* Cd2Mg2S3Te (No. 156): PBE density 3.854 g cm⁻³, mean NN distance 2.537 Å, a 4.238 Å, unit-cell parameter c 13.78 Å, mean Mg-site bond distance (CN = 4) 2.515 Å
* TaCoSi2 (Pmmm): PBEsol density 9.497 g cm⁻³, mean NN distance 2.578 Å, a 3.519 Å, lattice constant b 3.770 Å, unit-cell parameter c 3.902 Å, mean Ta-site bond distance (CN = 12) 2.640 Å
* CaCuF4 (I4/mcm): PBEsol density 4.017 g cm⁻³, mean NN distance 1.970 Å, a 5.383 Å, unit-cell parameter c 10.25 Å, mean Cu-site bond distance (CN = 4) 1.896 Å; vs observed: a = 5.377, c = 10.32 Å (diffraction)
* ordered Mg0.5Cd0.5Se (No. 186): PBE density 4.314 g cm⁻³, mean NN distance 2.620 Å, a 4.315 Å, unit-cell parameter c 14.06 Å, mean Cd-site bond distance (CN = 4) 2.673 Å
* Ga2LaO6Y (No. 156): PBEsol density 6.308 g cm⁻³, mean NN distance 2.163 Å, a 3.544 Å, unit-cell parameter c 11.21 Å, mean Ga-site bond distance (CN = 4) 2.066 Å
* NbSSe (No. 164): PBE+D3(BJ) density 5.871 g cm⁻³, mean NN distance 2.527 Å, a 3.357 Å, unit-cell parameter c 23.64 Å
* HfNiSi4 (No. 166): PBEsol density 6.347 g cm⁻³, mean NN distance 2.369 Å, a 3.670 Å, unit-cell parameter c 23.52 Å, mean Hf-site bond distance (CN = 8) 2.734 Å
* Nb5P6Ta (No. 174): r²SCAN density 6.380 g cm⁻³, mean NN distance 2.441 Å, a 6.181 Å, unit-cell parameter c 6.539 Å, mean P-site bond distance (CN = 5) 2.495 Å
* ordered MoS0.5Se1.5 (No. 156): PBE+D3(BJ) density 6.704 g cm⁻³, mean NN distance 2.485 Å, a 3.242 Å, unit-cell parameter c 12.54 Å, mean Mo-site bond distance (CN = 6) 2.495 Å
* HfN7Nb2Ti4 (No. 160): PBE density 7.556 g cm⁻³, mean NN distance 2.156 Å, a 3.070 Å, unit-cell parameter c 52.82 Å, mean Nb-site bond distance (CN = 6) 2.211 Å
* TiZr2SiO8 (Cmm2): PBE density 4.800 g cm⁻³, mean NN distance 1.911 Å, a 6.562 Å, lattice constant b 6.627 Å, unit-cell parameter c 6.148 Å, mean Ti-site bond distance (CN = 6) 1.989 Å
* ordered Hf1.5Ti0.5N (No. 9): PBE density 11.48 g cm⁻³, mean NN distance 2.171 Å, a 6.387 Å, lattice constant b 10.73 Å, unit-cell parameter c 6.063 Å, conventional unit-cell parameter β 121.7 degrees
* IrNi3Ti4 (No. 123): PBEsol density 8.606 g cm⁻³, mean NN distance 2.580 Å, a 6.068 Å, unit-cell parameter c 2.933 Å, mean Ni-site bond distance (CN = 14) 2.764 Å
* BaHf3O9Sr2 (No. 65): PBE density 7.631 g cm⁻³, mean NN distance 2.239 Å, a 5.886 Å, lattice constant b 17.64 Å, unit-cell parameter c 4.159 Å, mean Hf-site bond distance (CN = 6) 2.080 Å
* AuGaSeTe (P3m1): PBE+D3(BJ) density 7.115 g cm⁻³, mean NN distance 2.543 Å, a 4.097 Å, unit-cell parameter c 15.20 Å, mean Au-site bond distance (CN = 4) 2.592 Å
* ordered Hf0.5Zr0.5O2 (No. 88): PBEsol density 8.440 g cm⁻³, mean NN distance 2.051 Å, a 5.045 Å, unit-cell parameter c 10.32 Å, smallest separation between any zirconium atom and another atom 2.077 Å